DFT results

At the PBEsol level, Cu<sub>3</sub>PSe<sub>4</sub> (copper selenophosphate) (space group I-42m) shows a minimum optical phonon frequency ω<sub>min</sub> at the Γ point (imaginary modes negative) of 52.07 cm-1.
According to r2SCAN, CaGe2O5 (space group P-1) (at 12 GPa) has a computed energy band gap of 3.98 eV.
At the SOGGA level, Co2 Ni1 Pt1 (space group Amm2) shows a largest atomic spin magnetic moment of 1.799 μ_B.
According to r2SCAN, Sn2SeS3 (space group Pmc21) (on the lattice of Pb2SeS3) has a DOS near E<sub>F</sub> (about ±0.4 eV) of 0.047 states/eV per atom.
At the B1WC level, Cu4 Ge1 Se6 Si1 Te2 Zn2 (space group Pm) shows a computed E<sub>g</sub> (direct) of 0.874 eV.
At the PBEsol level, CuMoO4-III (space group P-1) (-1% biaxial strain in the (001) plane) shows a DOS near E<sub>F</sub> (about ±0.4 eV) of 0.330 states/eV per atom and a largest atomic spin magnetic moment of 0.000 μ_B.
According to PET-OMat-S (machine-learned potential), F6 In1 Na1 Sn1 (space group P312) has a K<sub>0</sub> of 20 GPa.
At the PBEsol level, As4 Cd1 Ga2 Si1 (space group I-42m) shows an atomic volume of 23.4 Å^3/atom.
At the r2SCAN level, Br1 Cl5 Cs2 K1 W1 (space group I4mm) shows a crystal density of 3.896 g cm⁻³, a nearest-neighbor distance averaged over all atoms of 2.761 Å, an a-axis length of 7.594 Å, a cell parameter along the c axis of 11.03 Å and an average distance from the W site to its 6 nearest neighbors of 2.441 Å.
At the HSE06 level, HfGeO<sub>4</sub> (hafnium germanate) (space group Cmmm) ((100) biaxial strain, ε = -2.4%) shows an atomic volume of 10.5 Å^3/atom. Measurements on unstrained HfGeO4 (I41/a) find a volume of 10.34 Å³/atom (diffraction).
According to PET-OMAD-S (machine-learned potential), Cu5 Ni1 (space group Cmmm) has an atomic volume of 11.1 Å^3/atom.
According to r2SCAN+rVV10, Mo2 Rh1 S2 Se4 (space group P3m1) has an atomic volume of 20.5 Å^3/atom.
According to r2SCAN, MoNi5Si6 (space group P4mm) (remark: without LO-TO splitting) has a highest Γ-point phonon frequency of 434 cm-1.
At the PBEsol+DMFT level, Co3Pt (space group P-6m2) shows a largest persistent d-electron local moment in the paramagnet of 1.021 μ_B, a largest unscreened (instantaneous) d-shell local moment of 1.694 μ_B and a m*/m<sub>band</sub> of 2.494.
At the PBEsol level, Ag1 Cu1 Mg1 S4 Si1 (space group I-4) shows a formation energy per atom of -0.70 eV per atom.
At the PBEsol level, Mg1 O6 Si2 Zn1 (space group P3m1) (with the lattice vectors of CdZnSi<sub>2</sub>O<sub>6</sub>) shows an E<sub>onset</sub> (α = 10 μm⁻¹) of 3.076 eV, an optical reflectivity at a wavelength of 589 nm of 14.93 %, a refractive index n (λ = 589 nm) of 2.258, a 589 nm extinction coefficient of 0.057, a refractive index n (λ = 193 nm) of 2.074 and a 193 nm extinction coefficient of 0.539.